DFT results

Pd3ScCa2 (space group No. 123), (110) face, d_slab = 9.5 Å
functional: r²SCAN+SOC
density of states within about 0.2 eV of the Fermi energy: 0.429 states/eV per atom

NiRhPd3 (space group No. 8)
functional: SevenNet-l3i5 (machine-learned potential)
V/N: 14.4 Å3/atom

Al7Ag (space group No. 166)
functional: DFT-HSE06
remark: doubtful: it includes the strain energy of another functional's geometry
formation energy from the elements: 0.00 eV per atom

Sn3Al2Zn3N8 (space group No. 81), neutral V_Al center (site 2 of 2), cell size N_atoms = 32
functional: DFT-r2SCAN
remark: doubtful: the cell, or its vacuum, may be too small for this result
computed largest eigenvalue gap in the neighborhood of the Fermi level: 0.560 eV
computed energy gap between occupied and unoccupied states: 0.000 eV

tetragonal YNbO4 (space group I41/a), (001) surface, 10.9 Å film
functional: r²SCAN+D3(BJ)
E_vac − E_VBM: 7.57 eV

VMo3S6Se2 (space group No. 156), neutral O_i center, cell size N_atoms = 36
functional: DFT (LDA)
remark: doubtful: the cells may differ in a second way, such as a distortion that only some of them made, so their differences needn't come from the stated change
density of states within about 0.4 eV of the Fermi energy: 0.225 states/eV per atom
spin polarization near EF: -10.42 %
total magnetic moment per cell: 1.583 μB
maximum atom-resolved spin moment: 0.506 μB

MgBi2O6 (space group P42/mnm)
functional: HISS+SOC
computed energy band gap: 2.12 eV
measured: band gap 1.8 eV (powder, optical band gap)

SnSi5C6 (space group No. 115), neutral V_Sn center, cell size N_atoms = 48
functional: DFT-r2SCAN
remark: doubtful: the moment doesn't fit the electron count, so bands are partly filled on this k-mesh
computed energy gap between occupied and unoccupied states: 0.000 eV

Bi4Sc2Ba3 (space group No. 12), neutral Sc_Bi center (3-fold site), cell size N_atoms = 27
functional: DFT-PBEsol
remark: doubtful: the moment doesn't fit the electron count, so bands are partly filled on this k-mesh
total magnetic moment per cell: 2.263 μB
maximum atom-resolved spin moment: 0.609 μB

TaRb2FrTe4 (space group No. 121)
functional: DFT-PBEsol
lowest optical phonon frequency at Γ (imaginary shown as negative): 28.63 cm-1

Ga4Se3S (space group Pmc21), neutral Ga vacancy (site 3 of 4), 32-atom cell
functional: r²SCAN+D3(BJ)
mean outward displacement of first-shell atoms from the defect site: -0.247 Å
largest host-atom relaxation distance: 1.255 Å

Na5HCl3F (space group No. 8)
functional: DFT-HSE06
computed energy band gap: 5.23 eV